Calculated properties

[PET-MAD-S 1.6 (machine-learned potential)] rock-salt InAs (space group Fm-3m) (remark: without LO-TO splitting): top optical phonon = 105 cm-1; vs lab value: InAs (F-43m): highest zone-centre phonon = 215 cm⁻¹ (polycrystal, far-infrared reflectivity)
[PBEsol] RuCo2Ni2Si10 (space group R3m), at 3 GPa: lattice constant a = 3.760 Å, lattice constant c = 47.38 Å, density = 5.299 g/cm³, mean distance to the nearest neighbour = 2.288 Å, shortest distance from Ni to its first shell of neighbours = 2.291 Å, longest distance from Ni to its first shell of neighbours = 2.378 Å